crystal; symmetry; case; measured; method; remark; result
titanium orthosilicate; No. 113; -; -; DFT-PBE; without LO-TO splitting; maximum zone-center phonon frequency (no LO-TO splitting) 834 cm^-1
CaAl2SnO6; R-3; at 3 GPa; -; PET-OMat-S (machine-learned potential); -; cell volume per atom 12.4 A^3/atom
thortveitite-type indium pyrosilicate; -; under biaxial strain of +1.5% in the (100) plane; -; PBE+D3(BJ); doubtful; hole effective mass (harmonic mean over directions) 2.060 m_0
Ta3Li; No. 223; -; -; PET-OMat-S (machine-learned potential); -; "Hill shear modulus 44.08 GPa; Young's modulus (Voigt–Reuss–Hill average) 119.0 GPa; second-order elastic constant C11 262.7 GPa; second-order elastic constant C12 67.28 GPa; second-order elastic constant C44 24.17 GPa"
Fe2NCl; No. 5; -; -; DFT-PBEsol; -; cell volume per atom 12.6 A^3/atom
ZrTi2N3; No. 71; under biaxial strain of +1% in the (001) plane; -; DFT-r2SCAN; -; "maximum distance from Zr to its first-shell neighbors 2.239 Å; perpendicular strain ε⊥ along the (001) normal -0.632 %"
SnSi7C8; Pm; +2.25% shear strain between [010] and [001]; -; DFT-r2SCAN; without LO-TO splitting; maximum zone-center phonon frequency (no LO-TO splitting) 927 cm^-1
rutile germanium oxide; -; external pressure of 5 GPa; GeO2 (P42/mnm) at ambient pressure: volume = 9.26 Å³/atom (diffraction); PBE+D3; -; cell volume per atom 9.7 A^3/atom
MgLa2ZrO6; P21/c; -0.75% uniaxial strain along [100]; -; DFT-PBEsol; doubtful; hole effective mass (harmonic mean over directions) 1.820 m_0
ordered Hf0.4Zr0.2Ti0.4S2; -; 2D sheet, -1% in-plane uniaxial strain perpendicular to the shortest lattice vector; -; DFT-PBEsol; -; "a 6.104 Å; unit cell dimension b 17.40 Å; average nearest-neighbor distance 2.447 Å; vertical height h between the lowest and highest atoms 2.904 Å; shortest S–X distance (X in the first shell) 2.418 Å; maximum distance from S to its first-shell neighbors 2.536 Å"
Ba3Al2Pb2; No. 71; cell parameters taken from Ba3Al2Sn2; -; DFT-r2SCAN; -; "average nearest-neighbor distance 3.090 Å; average Pb-site bond length (2 nearest neighbors) 2.804 Å"
ordered Mg0.75Zn0.25O; No. 44; +2% [100] uniaxial strain, lateral dimensions fixed; -; DFT-PBE; -; "hole effective mass (harmonic mean over directions) 1.957 m_0; strain energy per atom 2.311 meV per atom; uniaxial stress (tension positive) 3.482 GPa"